{"compound": "ilmenite KSbO3", "method": "r2SCAN", "volume [Å³ per atom]": 15.4, "experiment": "volume 15.11 Å³/atom (diffraction)"}
{"compound": "defect chalcopyrite CdAl2Se4", "space_group": "I-4", "method": "r2SCAN", "volume [Å³ per atom]": 26.1, "experiment": "volume 25.20 Å³/atom (diffraction)"}
{"compound": "Si: the Si(001) surface with 1 P and 2 H added, and 2 Si removed, structure 4670b8", "method": "PBEsol", "energy from the start [eV]": -0.30}
{"compound": "strontium gallium tin hydride SrGaSnH", "space_group": "P3m1", "method": "r2SCAN", "formation energy [eV per atom]": -0.56}